Simulation summary

When InGa$_5$ScP$_7$ (space group R3m) is calculated with HSE06, the calculated E$_g$^dir is 2.021 eV and the harmonic average of the effective mass of holes over crystal directions is 0.392 m0. We ran optB88-vdW on Rb$_2$YScS$_4$ (space group P2/m) and found that its volume is 26 Å^3/atom. When MgCdSe2 (space group P-4m2) is calculated with WC, the calculated band gap E$_g$ is 1.3 eV. When ordered Cd$_{0.6}$Zn$_{0.4}$S$_{0.8}$Se$_{0.2}$ (space group R3m) is calculated with Stillinger-Weber (force field), the volume is 23 Å^3/atom. When NbVCo$_2$Sb$_2$ (space group P-4m2) is calculated with optB86b-vdW+SOC, the magnetization M is 0.3 μB per atom. When FrTl$_2$NbSeS$_3$ (space group Cm) is calculated with PBEsol, the volume is 32 Å^3/atom. We ran PET-OMat-S (machine-learned potential) on BaY$_3$Al$_8$ (space group P3m1) and found that its formation energy is -0.4 eV/atom. We ran PBEsol on TaNb$_5$ (space group C2/m) and found that its volume is 18 Å^3/atom. We ran PET-OMat-S (machine-learned potential) on Zr$_3$Au$_2$Cd (space group P4/mmm) and found that its formation energy is -0.4 eV/atom. We ran LDA on WTi$_5$ (space group R32) and found that its calculated band gap E$_g$ is 0.0 eV. When ZnAl$_4$As$_4$S (space group R3m) (biaxial ε$_∥$ = +0.8%, (0001) plane) is calculated with PBEsol, the lowest optical-branch frequency at the BZ center (negative for an imaginary mode) is 49.89 cm-1. We ran PBEsol on ordered In$_{0.25}$Ga$_{0.625}$Al$_{0.125}$As (space group P3m1) and found that its formation energy is -0.3 eV/atom. When ordered Sn$_{0.25}$Si$_{0.5}$Ge$_{0.25}$ (space group Cm) is calculated with LDA, the formation energy is 0.1 eV/atom. When ordered Cd$_{0.5}$Zn$_{0.5}$S$_{0.25}$Te$_{0.5}$Se$_{0.25}$ (space group Pm) is calculated with Stillinger-Weber (force field), the compression modulus is 62 GPa. When ordered CaGe$_2$As$_{0.5}$P$_{1.5}$ (space group Pm) is calculated with rVV10, the compression modulus is 47 GPa. We ran HSE06 on Nb$_2$PbC (space group P6$_3$/mmc) (lattice parameters set to Nb$_2$GaC values) and found that its calculated band gap E$_g$ is 0.0 eV. We ran PBEsol on SrCuAgGeS$_3$Se (space group P1) and found that its formation energy is -0.8 eV/atom. When MoGaAs (space group P4/nmm) is calculated with PET-OMat-S (machine-learned potential), the second-order elastic constant C$_{44}$ is 75.62 GPa, the Poisson's ratio (Hill) is 0.266, the polycrystalline longitudinal elastic wave velocity v$_l$ is 5.490 km/s, the polycrystalline shear wave velocity is 3.102 km/s and the θ$_D$ from the mean sound velocity is 406.8 K. We ran LDA on TiAuZnAl (space group Pmmm) and found that its lowest optical-branch frequency at the BZ center (negative for an imaginary mode) is 109.3 cm-1. When CaPd$_2$Sn (space group R-3m) (uniaxial strain ∥ [1-100]: +4.5%) is calculated with PET-OMat-S (machine-learned potential), the volume is 22 Å^3/atom. We ran HSE06 on ordered In$_{0.25}$Ga$_{0.75}$P$_{0.25}$Sb$_{0.75}$ (space group P3m1) (uniaxial strain ∥ [1-100]: -2%) and found that its strain energy is 2.812 meV/atom and its applied uniaxial stress (σ > 0 for tension) is -1.650 GPa. When Mg2CdZnO4 (space group P-4m2) (at 6 GPa) is calculated with PBEsol, the volume is 12 Å^3/atom. We ran AM05 on Co2AgAl (space group P3m1) and found that its DOS near E$_F$ (about ±0.2 eV) is 0.832 states/eV per atom, its average Fermi velocity is 2.885 10⁵ m/s, its spin polarization P close to the Fermi level is -50.79 % and its highest spin moment of any atom is 1.811 μ_B. When OsHBr6 (space group C2/m) (at 8 GPa) is calculated with mBEEF, the magnetization M is 0.0 μB per atom. We ran LDA on Pb$_3$CdS$_4$ (space group R-3m) and found that its volume is 24 Å^3/atom. We ran rVV10 on SrBrI (space group C2/m) and found that its cell parameter a is 15.02 Å, its cell length b is 4.679 Å, its c lattice constant is 8.043 Å, its crystallographic density D$_x$ is 3.980 g/cm³, its ⟨d$_{NN}$⟩ is 3.144 Å and its mean nearest-neighbour (NN) distance of bromine for a coordination number of 3 is 3.070 Å. We ran LDA on Ga6P5As (space group P-4m2) (remark: doubtful: it includes the strain energy of another functional's geometry) and found that its formation energy is -0.4 eV/atom. We ran EAM (force field) on TaW$_5$ (space group Cmmm) and found that its volume is 16 Å^3/atom. Experiment gives unstrained ZnS (zincblende, F-43m) a band gap of 3.66 eV (300 K, direct). We ran HSEsol on 10H-ZnS (biaxial ε$_∥$ = -1.6%, (0001) plane) and found that its calculated band gap E$_g$ is 3.3 eV. In experiments on unstrained BaCO3 (Pnma), the volume is 15.23 Å³/atom (298 K, diffraction). When BaCO3 (space group R3m) (+1% biaxial strain in the (0001) plane) is calculated with r²SCAN+rVV10 (remark: doubtful: it relaxed to a cell whose proportions differ from the given one's by over 8%), the volume is 14 Å^3/atom. We ran r²SCAN on Cu$_6$SnSb (space group Fm-3m) (lattice parameters set to Rh$_6$SnSb values) and found that its ⟨d$_{NN}$⟩ is 2.776 Å and its Cu-site bond length averaged over the 12 nearest neighbours is 2.776 Å. We ran HSEsol on TiInSeS (space group R3m) (lattice parameters set to ZrInSeS values) and found that its DOS near E$_F$ (about ±0.2 eV) is 0.606 states/eV per atom and its average Fermi velocity is 3.661 10⁵ m/s.